When AgLiSe [P4/nmm] is calculated with PBE, the mean atomic volume is 18.4 Å³/atom. We ran PBE on TbNi9Si4 [I4/mcm] and found that its heat of formation is -0.59 eV per atom. We ran SevenNet-0 (machine-learned potential) on HfTi2N3 [I4/mmm] (+2.4% biaxial strain in the (100) plane) and found that its mean atomic volume is 10.7 Å³/atom. We ran rSCAN on a sheet of WS2 (+2% biaxial strain in its plane) (remark: without LO-TO splitting) and found that its highest optical phonon frequency at Γ is 429 cm^-1. We ran SevenNet-0 (machine-learned potential) on La2Y3LuO9 [Cm] and found that its heat of formation is -3.51 eV per atom. We ran r²SCAN on Ru2Pt [C2/m] and found that its density of states within about 0.2 eV of the Fermi energy is 0.917 states/eV per atom. We ran SevenNet-l3i5 (machine-learned potential) on Sr2MgB2S6 [C2/m] and found that its Voigt–Reuss–Hill shear modulus is 14.61 GPa, its Hill-averaged Young's modulus is 39.00 GPa, its νH is 0.334, its longitudinal wave speed cL in a polycrystal is 4.489 km s⁻¹, its vt (polycrystal) is 2.239 km s⁻¹ and its ΘD (elastic) is 269.3 K. We ran PBE on Zn3MgO4 [Cm] and found that its hole effective mass mh* harmonically averaged over directions is 0.700 mₑ. When PdBa4O6 [R-3c] is calculated with PBE (remark: without LO-TO splitting), the highest optical phonon frequency at Γ is 452 cm^-1. We ran PET-OMat-S (machine-learned potential) on ZnCdSSe [P3m1] ((0001) biaxial strain, ε = -0.75%) and found that its mean atomic volume is 24.6 Å³/atom. When Cd3HgS3Se [P3m1] is calculated with r²SCAN, the elastic stiffness constant C33 is 90.26 GPa, the elastic stiffness constant C44 is 13.65 GPa, the νH is 0.374, the longitudinal wave speed cL in a polycrystal is 3.781 km s⁻¹, the vt (polycrystal) is 1.694 km s⁻¹ and the ΘD (elastic) is 190.9 K. When Sn2CdZnO6 [R3] (uniaxial strain ε = +2.4% along [0001]) is calculated with PET-MAD-S 1.6+D3(BJ) (machine-learned potential), the mean atomic volume is 12.2 Å³/atom. We ran PBE on Ti2PbBaO6 [P4/mmm] and found that its heat of formation is -2.81 eV per atom. We ran PBEsol on NbAlO4 [Pnc2] ((100) biaxial strain, ε = -0.75%) and found that its strain-induced change in total energy is 1.500 meV per atom and its average in-plane stress (tensile positive) is -3.066 GPa. When TiTaSi2 [Cmmm] ((010) biaxial strain, ε = -0.8%) is calculated with PBE, the density of states within about 0.2 eV of the Fermi energy is 0.499 states/eV per atom. When a sheet of NiO (uniaxially strained in-plane by -2.4%, normal to a shortest lattice vector) is calculated with PBEsol, the average nearest-neighbor distance is 1.842 Å, the thickness excluding van der Waals radii is 0.087 Å, the d_min(O–first shell) is 1.842 Å, the maximum distance from O to its first-shell neighbors is 1.908 Å and the in-plane lateral strain is 1.123 %. We ran LDA on MoC [P6_3mc] and found that its density of states within about 0.2 eV of the Fermi energy is 0.426 states/eV per atom. We ran PBE on AlIn2N3 [P3m1] ((0001) biaxial strain, ε = -2%) and found that its strain perpendicular to the (0001) plane is 1.224 %. When BN [P6_3/mmc] is calculated with LDA, the mean atomic volume is 8.7 Å³/atom. Measurements on BN (P63/mmc) find a volume of 9.04 Å³/atom (diffraction). When TiCsBr3 [P6_3/mmc] ((0001) biaxial strain, ε = +2%) is calculated with PET-OMat-S (machine-learned potential), the strain-induced change in total energy is 1.859 meV per atom and the average in-plane stress (tensile positive) is 0.402 GPa. We ran PBE on PbHfO2S [P4/mmm] and found that its mean atomic volume is 17.8 Å³/atom. We ran r²SCAN+rVV10 on HfSiTe [P4/nmm] and found that its mean atomic volume is 22.1 Å³/atom. In the lab, it shows a volume of 21.84 Å³/atom (diffraction). We ran PBE+D3(BJ) on demicheleite-(Cl) (BiSCl) and found that its a-axis length is 7.776 Å, its b-axis lattice constant is 3.986 Å, its lattice constant c is 9.746 Å, its density is 6.079 g/cm3, its average nearest-neighbor distance is 2.729 Å and its d_min(S–first shell) is 2.634 Å. Experimentally, it has a = 7.7, b = 4, c = 9.87 Å (diffraction, on the paper's own axes) and a density of 6.04 g/cm³ (298 K, X-ray). When Ga2InN3 [I-4m2] (uniaxial strain ε = +2% along [001]) is calculated with GW (G₀W₀@PBE), the calculated energy band gap is 1.36 eV. We ran PBE+D3 on Janus SnSSe [P3m1] (at 2 GPa) and found that its calculated Eg^dir is 1.031 eV. When Ti4Pt3PdSi8 [Pm] is calculated with PET-OMat-S (machine-learned potential), the heat of formation is -0.50 eV per atom. When SnSiO4 [P21] is calculated with MACE-MPA-0+D3(BJ) (machine-learned potential), the heat of formation is -2.27 eV per atom. We ran MACE-MPA-0+D3(BJ) (machine-learned potential) on Zr3HfS8 [Amm2] and found that its lowest Γ-point phonon frequency excluding acoustic modes (imaginary reported as negative) is 50.24 cm^-1. When BiAlSr2O6 [Fm-3m] (6 GPa) is calculated with PBEsol, the mean atomic volume is 12.1 Å³/atom. When InSc3N4 [P-43m] ((111) biaxial strain, ε = -1%) is calculated with PET-OMat-S+D3(BJ) (machine-learned potential), the mean atomic volume is 14.5 Å³/atom. We ran LDA on SnTi2Pb3O9 [P4mm] (-2.4% (001) biaxial strain, out-of-plane dimension fixed) and found that its calculated energy band gap is 1.55 eV. When InScN2 [C2/m] (+1.6% (001) biaxial strain, out-of-plane dimension fixed) is calculated with PBEsol, the calculated Eg^dir is 0.986 eV.